Within PW91, GeBi2Te4 [R3m, #160] is found to have a computed smallest direct gap of 0.363 eV. In the lab, GeBi2Te4 (R-3m) shows a band gap of 0.2 eV. Within HSEsol, a (11-20) film of CdSiAs2 (about 8 Å thick (on the ordered crystal's own axes), with Bi for the outermost As) is found to have a computed band gap of 0.7 eV. Within LDA, the gold cobalt arsenide AuCoAs2 [P-3m1, #164] is found to have a density of states within about 0.2 eV of the Fermi level of 0.716 states/eV per atom and a mean Fermi velocity of 4.027 10⁵ m/s. The (001) surface plane of sellaite (MgF2) (7.7 Å film) was studied in PBE, where its ionization energy equals 7.8 eV. Substitutional O on the N site (O_N) (next to 6 Ta) in tantalum tungsten nitride TaWN2 [Pmm2, #25] (1 in 12) was studied in r²SCAN+D3(BJ), where its density of states within about 0.4 eV of the Fermi level equals 0.415 states/eV per atom. Within PBEsol, the (11-20) surface plane of Au-In-Sn compound AuInSn [R-3m, #166] (7.0 Å film) is found to have a surface energy of 0.6 J/m2. θ-Al2O3 [C2/m, #12] was studied in PBE, where its lattice constant a equals 11.91 Å, its lattice constant b equals 2.936 Å, its lattice constant c equals 5.662 Å, its density equals 3.526 g/cm³, its mean distance to the nearest neighbour equals 1.800 Å and its β of the conventional cell equals 104.0 °. Measurements on it find a = 11.854, b = 2.904, c = 5.622 Å (neutron powder diffraction, on the paper's own axes) and a density of 3600 kg/m³, or 3.6 g/cm³ (θ, approximate value). The (10-10) surface plane of aluminum indium nitride Al2InN3 [P-3m1, #164] (10.5 Å film) was studied in PBE, where its surface energy equals 2.7 J/m2.